{"compound": "In2BNAs2", "space_group": "P3m1, no. 156", "method": "PET-MAD-S 1.6 (machine-learned potential)", "remark": "without LO-TO splitting", "highest zone-center phonon [cm⁻¹]": 953}
{"compound": "beta-Si3N4", "space_group": "P63/m", "system": "+1.6% biaxial strain in the (0001) plane, other dimensions held", "method": "PBEsol", "energy relative to the unstrained cell [meV/atom]": 9.528, "mean in-plane stress, positive in tension [GPa]": 9.059}
{"compound": "gallium nitride", "system": "two-dimensional crystal", "method": "PBE0@PBE", "ionization energy [eV]": 6.59}
{"compound": "LaVSi3", "space_group": "P63/mmc", "method": "PBE", "formation energy [eV per atom]": -0.59}
{"compound": "HfZrS2Se2", "space_group": "Cm, no. 8", "system": "under uniaxial strain of +2.25% in the [001] direction, other dimensions fixed", "method": "GW (G0W0 from PBE)", "calculated band gap [eV]": 1.27}
{"compound": "L10 NiFe", "space_group": "P4/mmm", "system": "at 5 GPa", "method": "SevenNet-l3i5 (machine-learned potential)", "volume [Å³ per atom]": 11.0, "expt.": "NiFe (P4/mmm) at ambient pressure: volume 11.49 Å³/atom (diffraction)"}
{"compound": "CrAlO2Cl2", "space_group": "Pmm2, no. 25", "system": "ε_[010] = +3%, uniaxial", "method": "LDA+U", "remark": "doubtful", "electron effective mass [electron masses]": 1.16}
{"compound": "CsCl-type LiAg", "space_group": "Pm-3m", "method": "RPBE", "formation energy [eV per atom]": -0.23}